Computed values

La₄Ni₃Sn₄ intermetallic in R3, #146 by DFT-r2SCAN -> volume 25 Å³ per atom
bismuth indium sulfide BiInS₂ in R3̄m, #166 by DFT-HSE06 -> volume 26 Å³ per atom
TaAu₄ intermetallic in I4/mmm, #139 by DFT-r2SCAN -> volume 17 Å³ per atom
mercury beryllium telluride Hg₃BeTe₄ in I4̄2m, #121 by r2SCAN+rVV10 -> volume 31 Å³ per atom
Cu₂AgSbTe₄ in I4̄, #82 by r2SCAN+rVV10 -> volume 29 Å³ per atom
calcium gallium nitride Ca₃Ga₃N₅ in P1̄, #2 by DFT-r2SCAN -> volume 14 Å³ per atom
MgSiO₃ in P1̄, #2 by DFT-r2SCAN -> volume 10 Å³ per atom; vs experiment: MgSiO3 (Pbca): volume = 10.42 Å³/atom (diffraction)
rock-salt ScAs by DFT-r2SCAN -> volume 21 Å³ per atom; vs experiment: volume = 20.39 Å³/atom (diffraction)
Sm3IrGe2 in Pnma by DFT-r2SCAN -> volume 24 Å³ per atom
Ag₂BaGeS₄ in I4̄2m, #121 by HSE06+D3 -> volume 23 Å³ per atom; vs experiment: volume = 23.36 Å³/atom (diffraction)
indium vanadium oxide In₃VO₆ in Ia3̄, #206 by r2SCAN+U -> volume 12 Å³ per atom
Mn₂Al intermetallic in I4/mmm, #139, NM calculation by DFT-r2SCAN -> volume 11 Å³ per atom
GaSiAs in Imm2, #44 by r2SCAN+rVV10 -> volume 22 Å³ per atom
zinc hafnium nitride ZnHfN₂ in P3m1, #156 by DFT-r2SCAN -> volume 12 Å³ per atom
calcium bismuth indium oxide Ca₂BiInO₆ in R3, #146 by DFT-r2SCAN -> volume 14 Å³ per atom
Sr3SbN in P63/mmc by DFT-r2SCAN -> volume 29 Å³ per atom
vanadium oxide V₂₅O₃₂ in C2, #5 by DFT-r2SCAN -> volume 10 Å³ per atom
iron boride Fe₅B in P6̄m2, #187 by DFT-r2SCAN -> volume 11 Å³ per atom
kagome FeGe by DFT-r2SCAN -> volume 15 Å³ per atom; vs experiment: FeGe (P213): volume = 12.89 Å³/atom (diffraction)
bismuth copper oxide Bi₅Cu₂O₁₂ in C2/m, #12 by DFT-r2SCAN -> volume 13 Å³ per atom
Ti2AlN in P63/mmc by DFT-r2SCAN -> volume 13 Å³ per atom
rubidium lithium oxide RbLiO in Pnma, #62 by DFT-r2SCAN -> volume 17 Å³ per atom; vs experiment: volume = 17.11 Å³/atom (diffraction)
strontium aluminum oxide SrAl₂O₄ in C2, #5 by DFT-r2SCAN -> volume 14 Å³ per atom; vs experiment: SrAl2O4 (P21): volume = 13.71 Å³/atom (diffraction)
In3AlBi4 in P-43m by r2SCAN+rVV10 -> volume 33 Å³ per atom